Simulation summary

According to BEEF-vdW, In3GaAs4 (space group P-4m2) (+1.5% biaxial strain in the (110) plane) (remark: without LO-TO splitting) has a maximum zone-center phonon frequency (no LO-TO splitting) of 227 cm⁻¹.
At the GGA-PBEsol level, Cd$_{4}$S$_{3}$Te (space group P3m1) (remark: without LO-TO splitting) shows a maximum zone-center phonon frequency (no LO-TO splitting) of 289 cm⁻¹.
According to GGA-PBEsol, Cu6ZnGa (space group P-6m2) (remark: without LO-TO splitting) has a maximum zone-center phonon frequency (no LO-TO splitting) of 249 cm⁻¹.
According to GGA-PBEsol, Al$_{4}$P$_{3}$Sb (space group P3m1) (remark: without LO-TO splitting) has a maximum zone-center phonon frequency (no LO-TO splitting) of 446 cm⁻¹.
At the HSE06 level, TaAs$_{2}$ (space group P6$_{4}$22) (remark: without LO-TO splitting) shows a maximum zone-center phonon frequency (no LO-TO splitting) of 221 cm⁻¹. As measured, TaAs2 (C2/m) has a highest zone-centre phonon of 286 cm⁻¹ (by Raman scattering, on a single crystal).
At the LDA level, BaTa$_{2}$O$_{6}$ (space group P4/mmm) (remark: without LO-TO splitting) shows a maximum zone-center phonon frequency (no LO-TO splitting) of 900 cm⁻¹.
At the r²SCAN level, BaSnS$_{2}$ (space group Pm) (remark: without LO-TO splitting) shows a maximum zone-center phonon frequency (no LO-TO splitting) of 297 cm⁻¹.
At the MACE-MPA-0 (machine-learned potential) level, AlSb2O4Br (space group P4/mmm) (remark: without LO-TO splitting) shows a maximum zone-center phonon frequency (no LO-TO splitting) of 616 cm⁻¹.
According to PET-OMAD-S (machine-learned potential), PbCdSTe (space group P3m1) (remark: without LO-TO splitting) has a maximum zone-center phonon frequency (no LO-TO splitting) of 238 cm⁻¹.
At the r²SCAN level, MgCdSeS (space group Pmm2) (-2.25% biaxial strain in the (001) plane) (remark: without LO-TO splitting) shows a maximum zone-center phonon frequency (no LO-TO splitting) of 281 cm⁻¹.
At the GGA-PBEsol level, InGa$_{3}$P$_{3}$As (space group R3m) (under biaxial strain of -1.5% in the (0001) plane, other dimensions fixed) (remark: without LO-TO splitting) shows a maximum zone-center phonon frequency (no LO-TO splitting) of 371 cm⁻¹.
At the r²SCAN level, Pt2CoIn (space group P4/mmm) (on the lattice of Pt2AuIn) (remark: without LO-TO splitting) shows a maximum zone-center phonon frequency (no LO-TO splitting) of 166 cm⁻¹.
At the r²SCAN level, tetragonal AgGaS$_{2}$ (uniaxial strain ε = -1.2% along [110]) (remark: without LO-TO splitting) shows a maximum zone-center phonon frequency (no LO-TO splitting) of 360 cm⁻¹. In experiments on unstrained AgGaS2 (I-42d), the highest zone-centre phonon is 368 cm⁻¹ (a transverse E mode).
At the rVV10 level, ZrSe$_{2}$ (space group R$\bar{3}$m) (with the lattice vectors of ZrS$_{2}$) (remark: without LO-TO splitting) shows a maximum zone-center phonon frequency (no LO-TO splitting) of 268 cm⁻¹.
At the LDA level, RuAu$_{3}$ (space group Pm$\bar{3}$m) (remark: without LO-TO splitting) shows a maximum zone-center phonon frequency (no LO-TO splitting) of 180 cm⁻¹.
According to PET-OMat-S (machine-learned potential), NbTiSi (space group P$\bar{6}$2m) (remark: without LO-TO splitting) has a maximum zone-center phonon frequency (no LO-TO splitting) of 460 cm⁻¹.
At the r²SCAN level, In$_{5}$SnSb$_{3}$Te (space group P1) (uniaxial strain ε = -1.2% along [010]) (remark: without LO-TO splitting) shows a maximum zone-center phonon frequency (no LO-TO splitting) of 190 cm⁻¹.
According to GGA-PBEsol, Sc$_{2}$InAlN$_{4}$ (space group C2/m) (-2.4% strain along the [100] axis, no transverse cell relaxation) (remark: without LO-TO splitting) has a maximum zone-center phonon frequency (no LO-TO splitting) of 666 cm⁻¹.
According to GGA-PBEsol, Cu$_{2}$HgGeS$_{2}$Te$_{2}$ (space group C2) (+2% (010) biaxial strain) (remark: without LO-TO splitting) has a maximum zone-center phonon frequency (no LO-TO splitting) of 319 cm⁻¹.
At the PET-OMAD-S (machine-learned potential) level, Au$_{3}$BiS$_{4}$ (space group I$\bar{4}$2m) (remark: without LO-TO splitting) shows a maximum zone-center phonon frequency (no LO-TO splitting) of 277 cm⁻¹.
At the rVV10 level, γ-H$_{4}$NBr (uniaxial strain ε = -0.75% along [100]) (remark: without LO-TO splitting) shows a maximum zone-center phonon frequency (no LO-TO splitting) of 3138 cm⁻¹. Measurements on unstrained H4NBr (phase II, disordered cubic (CsCl type), P-43m) find a highest zone-centre phonon of 3135 cm⁻¹ (single crystal, 300 K, F2 N-H stretch (nu3), highest Raman-active fundamental, Raman scattering).
At the PET-OMat-S (machine-learned potential) level, LiNi$_{2}$P$_{2}$ (space group I4/mmm) (+3% (001) biaxial strain) (remark: without LO-TO splitting) shows a maximum zone-center phonon frequency (no LO-TO splitting) of 467 cm⁻¹.
At the r²SCAN level, VCo$_{3}$Ga$_{2}$ (space group P4/mmm) (remark: without LO-TO splitting) shows a maximum zone-center phonon frequency (no LO-TO splitting) of 309 cm⁻¹.
According to r²SCAN, Zr$_{2}$InN (space group P6$_{3}$/mmc) (remark: without LO-TO splitting) has a maximum zone-center phonon frequency (no LO-TO splitting) of 505 cm⁻¹.
At the r2SCAN+D3(BJ) level, TiPt$_{2}$Se$_{5}$Te (space group Cm) (at 3 GPa) (remark: without LO-TO splitting) shows a maximum zone-center phonon frequency (no LO-TO splitting) of 319 cm⁻¹.
At the GGA-PBEsol level, In$_{2}$Ga$_{2}$AsSb$_{3}$ (space group Pmm2) (remark: without LO-TO splitting) shows a maximum zone-center phonon frequency (no LO-TO splitting) of 221 cm⁻¹.
According to GGA-PBEsol, ZnSiN2 (space group P3m1) (+1.5% uniaxial strain along [11-20], other dimensions held) (remark: without LO-TO splitting) has a maximum zone-center phonon frequency (no LO-TO splitting) of 993 cm⁻¹.
According to GGA-PBEsol, Mg$_{4}$SSe$_{3}$ (space group Pm$\bar{3}$m) (at 12 GPa) (remark: without LO-TO splitting) has a maximum zone-center phonon frequency (no LO-TO splitting) of 327 cm⁻¹.
At the vdW-DF-C09 level, SO2 (space group P212121) (remark: without LO-TO splitting) shows a maximum zone-center phonon frequency (no LO-TO splitting) of 1202 cm⁻¹. In experiments on SO2 (Aea2), the highest zone-centre phonon is 1322 cm⁻¹ (infrared absorption).
According to PET-OMAD-S (machine-learned potential), Ti$_{2}$In (space group P6$_{3}$/mmc) (remark: without LO-TO splitting) has a maximum zone-center phonon frequency (no LO-TO splitting) of 265 cm⁻¹.
At the GGA-PBEsol level, Pd$_{3}$Au (space group I4/mmm) (at 8 GPa) (remark: without LO-TO splitting) shows a maximum zone-center phonon frequency (no LO-TO splitting) of 231 cm⁻¹.
According to r²SCAN, CdAl$_{4}$As$_{4}$S (space group R3m) (-1% (10$\bar{1}$0) biaxial strain) (remark: without LO-TO splitting) has a maximum zone-center phonon frequency (no LO-TO splitting) of 465 cm⁻¹.